Computed values

[r2SCAN] Ba2MgH6 [P-3m1]: a-axis length = 5.685 Å, unit-cell parameter c = 4.513 Å, theoretical density = 4.009 g/cc, mean nearest-neighbor separation = 2.137 Å, average distance d_avg from Ba to the 12 nearest atoms = 2.808 Å [measured: a = 5.731, c = 4.519 Å (298 K, synchrotron powder XRD)]
[optPBE-vdW] WMo₂O₈, neutral W_Mo in a sheet, 33-atom simulation cell: density of states N(E) averaged over approximately E_F ± 0.4 eV = 0.281 states/eV per atom
[PBEsol] ZnHfN2 [R-3m], (11-20) surface, 6.6 Å film: calculated band gap = 1.63 eV
[PBEsol] MgF2 [Pbcn], Ag substituting for Mg, 1 in 8: net magnetic moment of the simulation cell (spin only) = 1 μ_B, largest atomic spin magnetic moment = 0.594 μ_B
[HSE06] Ru₄Pt₂CoNiAl₈ [I4/mmm, No. 139] (remark: doubtful): net magnetic moment μ = 0.04 μB per atom
[PBEsol] Li₅ReN₄ [Pmmn, No. 59], Tc_Re, 1-in-4 replacement: median ħω of optical transitions = 5.693 eV
[r2SCAN] AsP [P3m1, No. 156]: density of states N(E) averaged over approximately E_F ± 0.2 eV = 0.120 states/eV per atom
[GW (G0W0 from r2SCAN)] NaBC [P6̄m2, No. 187]: calculated band gap = 1.07 eV
[PBEsol+D3(BJ)] B2NP [Pmc21], (110) surface, 5.0 Å film: valence band maximum below the vacuum level = 5.47 eV
[MACE-MPA-0 (machine-learned potential)] VFe4S4 [I4/m]: formation energy = -0.39 eV/atom
[HSE06+D3(BJ)] In₃Ga₅Se₄S₄ [P3m1, No. 156], I_Se (site 4 of 4), 1-in-12 replacement: calculated largest eigenvalue gap in the neighborhood of the Fermi level = 1.368 eV, calculated ε(lowest unoccupied) − ε(highest occupied) = 0.000 eV
[r2SCAN+rVV10] TaNbNi₂ [Imma, No. 74]: formation energy = -0.19 eV/atom
[PET-OMAD-S+D3(BJ) (machine-learned potential)] Cu₂HgGeTe₄ [Pmn2₁, No. 31]: VRH shear modulus G = 19.53 GPa, VRH-averaged elastic modulus E = 52.59 GPa, highest zone-center phonon frequency of the computed cell = 228.6 cm⁻¹, Poisson's ratio from the Hill-averaged bulk and shear moduli = 0.346, polycrystalline P-wave velocity = 3.450 km s⁻¹, aggregate shear-wave velocity V_S = 1.673 km s⁻¹
[PBEsol+SOC] Cs₂MnCl₆ [Fm3̄m, No. 225], (110) face, 3.6 Å thick film: valence band maximum below the vacuum level = 6.54 eV
[SOGGA] Ti₅Sn [Cmmm, No. 65], (100) face, 8.0 Å thick film: workfunction = 3.97 eV
[SCAN+rVV10] AgAlO₂ [P6₃/mmc, No. 194], Pt_Ag, 1-in-8 replacement (remark: doubtful): net magnetic moment of the simulation cell (spin only) = 0.254 μ_B, largest atomic spin magnetic moment = 0.098 μ_B
[HSE06] Cs₄RbCuSb₂ [R3̄m, No. 166], (112̄0) face, 12.7 Å thick film (remark: doubtful: it includes the strain energy of another functional's geometry): specific surface energy = 0.18 J/m²
[PBEsol] γ′-Pt₃Al, Pd_Al, 12.5% Pd substitution: density of states N(E) averaged over approximately E_F ± 0.4 eV = 0.743 states/eV per atom
[PBEsol] TaPt₃Ni [C2/c, No. 15], (001) face, 4.4 Å thick film: density of states N(E) averaged over approximately E_F ± 0.2 eV = 1.067 states/eV per atom
[HSE06] InGaAl₂N₄ [P4̄2c, No. 112]: calculated largest eigenvalue gap in the neighborhood of the Fermi level = 3.337 eV, calculated ε(lowest unoccupied) − ε(highest occupied) = 3.337 eV
[PET-OMat-S (machine-learned potential)] CdAuSn [F4̄3m, No. 216]: atomic volume = 24.4 Å³ per atom
[MACE-MPA-0 (machine-learned potential)] CaRuB [P4/nmm, No. 129], neutral v_Ru, vs. pure elements, 24 atoms/cell: defect formation enthalpy ΔH_f = 2.47 eV
[BEEF-vdW] ScZrRuCo [F4̄3m, No. 216], (110) face, 8.9 Å thick film: workfunction = 4.23 eV
[EAM (force field)] TiTa2Mo6 [P-31m]: atomic volume = 16.3 Å³ per atom
[vdW-DF2] SrCuAs [P6̄m2, No. 187] (remark: doubtful: it includes the strain energy of another functional's geometry): formation energy = -0.79 eV/atom
[r2SCAN] CsSrF₃ [P4/mbm, No. 127], neutral v_Sr, vs. pure elements, 30 atoms/cell: defect formation enthalpy ΔH_f = 14.17 eV
[r2SCAN+rVV10] Ti₆Co₂NiPd₃ [Cmmm, No. 65]: formation energy = -0.41 eV/atom
[r2SCAN] Zr₅Ge₃ [P6₃/mcm, No. 193], Ti_Zr (15-fold site), 1-in-20 replacement: a-axis length = 8.064 Å, unit-cell parameter c = 5.610 Å, average bond length at the dopant site (15 nearest neighbors) = 3.231 Å, ΔV_atom/V_atom = -0.739 %
[PET-OMAD-S (machine-learned potential)] Ba₆MoW₃O₁₈ [R3, No. 146]: atomic volume = 14.5 Å³ per atom
[r2SCAN] Sc6Ga2O [Fm-3m], neutral Sc-on-Ga antisite, 36-atom cell: mean outward displacement of first-shell atoms from the defect site = 0.033 Å, greatest distance moved by any host atom = 0.072 Å
[r2SCAN] BaYAgS₂Se [Cmcm, No. 63], neutral v_Ba, 36-atom simulation cell: mean outward displacement of first-shell atoms from the defect site = 0.053 Å, greatest distance moved by any host atom = 0.153 Å
[r2SCAN] La₂Y₃PdPt [P1̄, No. 2]: density of states N(E) averaged over approximately E_F ± 0.4 eV = 1.122 states/eV per atom, excess enthalpy over a mechanical mixture of C2/m La₂Y₃Pt₂ and C2/m La₂Y₃Pd₂ = -0.589 meV/atom